Computed values

Al3BN4 (P-43m), at 6 GPa by HSE06 -> calculated bandgap energy 4.7 eV
CdPb3Te4 (Pmmm), (001) plane strained biaxially by +2%, remaining dimensions unchanged by HISS+SOC -> strain energy per atom 8.157 meV/atom, half-trace of the in-plane stress tensor (compression negative) 1.926 GPa
CaPtGe (Imm2), at 4.5 GPa by r2SCAN (remark: without LO-TO splitting) -> highest Γ-point phonon frequency 253 cm^-1
As4BeCdGe2 (I-4) by r2SCAN -> frequency of the lowest Γ-point optical mode (negative values denote imaginary frequencies) 70.92 cm^-1, Tr(κL)/3 at 300 K 14.57 W m⁻¹ K⁻¹, lattice thermal conductivity perpendicular to the c axis at 300 K 15.42 W m⁻¹ K⁻¹, c-axis lattice thermal conductivity at 300 K 12.89 W m⁻¹ K⁻¹, isotropic average of the lattice thermal conductivity tensor at 300 K in the absence of isotopic disorder 15.16 W m⁻¹ K⁻¹
AgLaOSe (P4/nmm), -2% axial strain in the [001] direction by PBEsol+D3 -> uniaxial stress σ (positive in tension) -1.433 GPa
AsK2Mg2P (P4mm) by DSH -> calculated bandgap energy 2.5 eV
Ag2SrY (P4/mmm), at the lattice parameters of SrCaAg2 by TPSS (remark: doubtful: the average over energy may be far from the value at the Fermi level itself, and can even change the other way) -> density of states within about 0.2 eV of the Fermi energy 0.866 states/eV per atom
N4Sr2TiZr (P4mm), at the lattice parameters of Ba2ZrTiN4 by r2SCAN -> frequency of the lowest Γ-point optical mode (negative values denote imaginary frequencies) 73.47 cm^-1
AgCuGeS3SeSr (P1) by MS0 -> ΔEf -0.8 eV per atom
BCl2KO3Zn2 (R32), (0001) plane strained biaxially by +1.5%, remaining dimensions unchanged by HSE06 (remark: without LO-TO splitting) -> highest Γ-point phonon frequency 1255 cm^-1
BY2 (R-3m) by rev-vdW-DF2 (remark: without LO-TO splitting) -> highest Γ-point phonon frequency 424 cm^-1
FeMo5Ge2 (P-4m2) by PBEsol+DMFT -> max. long-lived d moment (PM state) 1.085 μB, highest instantaneous on-site magnetic moment of the d electrons 2.077 μB, effective mass enhancement 1.681
AgIn2 (Fm-3m) by HSE06 -> atomic volume 25 Å^3/atom; vs lab value: AgIn2 (I4/mcm): volume = 22.17 Å³/atom (diffraction)
BaSrHf3Se8 (Cm) by HSE06 -> mean radius of the first coordination shell around the selenium site 2.709 Å
FeMnRu4V2 (I4/mmm) by PBEsol -> ΔEf -0.1 eV per atom
RbVTe3 (C2221) by PBEsol -> density of states within about 0.2 eV of the Fermi energy 0.273 states/eV per atom, GH 10.51 GPa, Hill Young's modulus EH 27.12 GPa, Poisson's ratio (Voigt–Reuss–Hill average) 0.290, aggregate compressional wave velocity VP 2.514 km/s, aggregate shear-wave velocity VS 1.367 km/s
D022 Ni3V (I4/mmm), under +3.38% shear between [100] and [001] by r2SCAN+rVV10 -> density of states within about 0.2 eV of the Fermi energy 0.609 states/eV per atom, average Fermi velocity 2.930 10⁵ m/s, strain energy per atom 6.020 meV/atom, shearing stress (τ) 5.293 GPa
CdMgS4Zn2 (Amm2) by MACE-MPA-0 (machine-learned potential) -> frequency of the lowest Γ-point optical mode (negative values denote imaginary frequencies) 54.61 cm^-1
Ag4Au2NaRbS4 (C2/m) by r2SCAN -> orientationally averaged effective hole mass (harmonic average) 0.554 mₑ, max. Γ phonon freq. (computed cell) 351.5 cm^-1
YSi2 (I4/mmm) by r2SCAN -> density of states within about 0.2 eV of the Fermi energy 0.317 states/eV per atom, average Fermi velocity 8.467 10⁵ m/s
FeHfInIr (F-43m), (110) biaxial strain, ε = -2.4% by HSE06 -> atomic volume 15 Å^3/atom
FePt2Ni (P4/mmm) by r2SCAN (remark: without LO-TO splitting) -> highest Γ-point phonon frequency 230 cm^-1
As4BeGe2Zn (I-4), under +4.5% shear between [100] and [001] by HSE06 -> average nearest-neighbor distance 2.329 Å, min. As–1NN distance 2.250 Å, longest As–neighbour distance in the first coordination sphere 2.468 Å
Cu2Sc3Zr (P4/mmm), (001) biaxial strain, ε = +2.4% by HSE06 (remark: doubtful) -> strain energy per atom 10.31 meV/atom
MgAg2SiSe4 (I-42m), +3% uniaxial strain along [001], other dimensions held by N12-SX -> calculated minimum direct band gap 1.836 eV, strain energy per atom 4.432 meV/atom, uniaxial stress σ (positive in tension) 2.008 GPa
AuO4Sb (C2/c) by PBEsol -> εs 8
wurtzite GaP (P63mc) by PBEsol on HSE06 bands+SOC -> orientation-averaged electron mobility at 300 K 188.7 cm²/Vs, μn (⊥ c, T = 300 K) 204.8 cm²/Vs, c-axis electron mobility at 300 K 156.4 cm²/Vs, mean μe in the strained plane at 300 K 180.6 cm²/Vs, 300 K electron mobility, perpendicular to the plane of strain 204.8 cm²/Vs, hole mobility μh at 300 K (averaged over directions) 234.3 cm²/Vs; vs lab value: GaP (F-43m): electron mobility = 250 cm²/(V s) (300 K, handbook's upper value for pure samples), electron mobility = 160 cm²/(V s) (low-field), hole mobility = 150 cm²/(V s) (298 K); GaP (zincblende, F-43m): electron mobility = 150 cm²/(V s) (300 K, intrinsic)
C2GaSnV4 (P-6m2) by r2SCAN-L -> atomic volume 13 Å^3/atom
GePbSi3 (R3m) by PET-MAD-S 1.6 (machine-learned potential) -> GH 35.20 GPa, Hill Young's modulus EH 89.17 GPa, elastic constant C11 111.4 GPa, elastic constant C12 38.05 GPa, elastic constant C13 35.18 GPa, elastic constant C33 135.4 GPa
SSe3SnZn3 (Pmm2) by vdW-DF3-opt2 (remark: doubtful: the gap is so narrow that the bands may be inverted) -> orientationally averaged effective hole mass (harmonic average) 0.805 mₑ
N6PTaZn4 (Cm) by r2SCAN -> ΔEf -0.6 eV per atom
Al2AsBi3In2 (R3m) by PBEsol -> frequency of the lowest Γ-point optical mode (negative values denote imaginary frequencies) 21.70 cm^-1